DFT results

Ag6GeSO8 (I41/amd)
functional: MACE-MPA-0 (machine-learned potential)
average volume per atom: 14.7 Å^3/atom
measured: volume = 14.42 Å³/atom (diffraction)

C10H12P2O8S2 (P-1)
functional: DFT-r2SCAN
remark: doubtful: it includes the strain energy of another functional's geometry
ΔE_f: -0.35 eV per atom

cubic Mn3B7O13Br boracite, 120° spin structure
functional: DFT-HSE06
calculated minimum direct band gap: 4.795 eV
largest local magnetic moment (spin contribution): 4.602 μB
ΔE vs. the calculation with initially parallel spins: -0.663 meV per Mn atom

As2S3 (R-3c)
functional: DFT-PBEsol
mass density: 3.789 g/cm3
avg. NN distance r_NN: 2.445 Å
lattice parameter a: 6.542 Å
cell length c: 17.45 Å
average distance from the As site to its 6 nearest neighbors: 2.576 Å
measured: As2S3 (phase not stated): density = 3.43 g/cm³ (300 K)

V2ZrS4Te2 (P-3m1)
functional: PBEsol+SOC
calculated VBM–CBM gap: 0.00 eV

1T-Sc2CCl2
functional: rev-vdW-DF2
average volume per atom: 17.9 Å^3/atom

Fe2Co2In (R-3m)
functional: DFT-PBEsol
remark: without LO-TO splitting
ω_max(Γ): 262 1/cm

Os4IrCoSi2 (P-4m2)
functional: DFT (LDA)
remark: without LO-TO splitting
ω_max(Γ): 281 1/cm

Zr2TiS2Se4 (#156), biaxial ε_∥ = +1%, (0001) plane
functional: r2SCAN+D3(BJ)-ATM
ΔE vs. the undeformed cell: 2.012 meV per atom
average of the two in-plane principal stresses (tension taken as positive): 1.413 GPa

ordered Ba0.8Ca0.2Te (#166)
functional: r2SCANh
calculated VBM–CBM gap: 2.36 eV

InSbS2 (P4/mmm)
functional: MACE-MPA-0 (machine-learned potential)
shear modulus (VRH average): 11.93 GPa
isotropic Young's modulus in the Voigt–Reuss–Hill (VRH) scheme: 33.44 GPa
second-order elastic constant C11: 73.43 GPa
second-order elastic constant C12: 68.28 GPa
second-order elastic constant C13: 27.69 GPa
second-order elastic constant C33: 115.6 GPa

Mg10N4SeS3 (P1)
functional: DFT (LDA)
calculated minimum direct band gap: 1.314 eV